crystal & space group & case & experiment & method & remark & magnetic moment [μ_B/atom] \\
\hline
TiBiSc2O6 & R32 & - & - & SCAN & - & 0.1 \\
cubic Laves phase ScCo$_2$ & - & - & - & PBEsol & doubtful & 0.5 \\
CrMnAs2 & Pmc21 & - & - & SCAN & - & 1.1 \\
NdNiPdAl$_3$ & P6$_3$/mmc & - & - & PBEsol & - & 0.6 \\
Li$_2$CoCl$_4$ & Cmmm & +1.6% strain along [100], no Poisson relaxation & unstrained Li2CoCl4 (Cmmm): saturation moment per atom = 0.34 μB (powder, in a saturating field, 2.5 K, SQUID magnetisation at 70 kOe) & LDA+U & - & 0.4 \\
CoNiB & Fmmm & (100) biaxial strain, ε = -3.6% & - & PBEsol & - & 0.2 \\
CuCo$_2$ & P$\bar{6}$m2 & - & - & r²SCAN & - & 1.2 \\
TiTaCo$_8$Cu$_2$ & R3m & uniaxial strain ε = -1% along [0001] & - & PBEsol & doubtful & 0.5 \\